Simulation summary

- CsKTe (F-43m): r2SCAN+D3(BJ)-ATM computed band gap 2.30 eV
- RuPt (No. 129): LDA+SOC computed band gap 0.00 eV
- NaRhTe₂ (No. 166): M06-HF computed band gap 4.98 eV
- Hf₂GaN (No. 160), at 10 GPa: HSE06 hybrid DFT computed band gap 0.00 eV
- NaBaScWO₆ (No. 216): DFT (PBEsol) computed band gap 2.26 eV
- In3P2N (I-4m2): PBE0 computed band gap 0.93 eV
- ZrTiZn (No. 123): r2SCAN+SOC computed band gap 0.00 eV
- CrTiAs₂ (No. 164): HSE06 hybrid DFT computed band gap 0.00 eV
- MgZn₃O₄ (No. 121): HSE06 hybrid DFT computed band gap 3.05 eV; vs measured: MgZn3O4 (alloy, P63mc): band gap 3.83 eV (film, optical absorption)
- ZnMn₄S₂Te₃ (No. 160): HSE12 computed band gap 1.32 eV
- HfZr₃In₂ (No. 164): HSEsol computed band gap 0.00 eV
- HgRhF₆ (No. 148): HSE06 hybrid DFT computed band gap 2.15 eV
- KLu₂F₇ (No. 65): r2SCAN meta-GGA (remark: doubtful: two programs disagree under PBEsol) computed band gap 6.61 eV
- MoSTe (R3m), +1% biaxial strain in the (0001) plane: evGW0@r2SCAN computed band gap 0.85 eV
- InGaTe (No. 156), +1% uniaxial strain along [0001]: HISS+SOC computed band gap 0.00 eV
- ZrZnAl₂ (No. 123): HISS computed band gap 0.00 eV
- half-Heusler TiIrAs (No. 216), -0.5% biaxial strain in the (001) plane: vdW-DF-C09 computed band gap 0.91 eV
- CsK₂AsO₄ (No. 121), at 5 GPa: AM05 computed band gap 4.14 eV
- MgVO₃ (No. 63), -1% uniaxial strain along [001]: r2SCAN meta-GGA computed band gap 1.83 eV
- Mn₆InGaC₂ (No. 225), -1% uniaxial strain along [001]: HISS computed band gap 0.00 eV
- MoMnFeAl (No. 99), +3.6% biaxial strain in the (100) plane, other dimensions held: HSEsol computed band gap 0.00 eV
- pseudowollastonite-type strontium metasilicate: DFT (PBEsol) computed band gap 4.66 eV
- GeSi₃C₆ (No. 8): DFT (PBEsol) computed band gap 0.00 eV
- Zn2Ga3AlO8 (R-3m): B1WC computed band gap 4.43 eV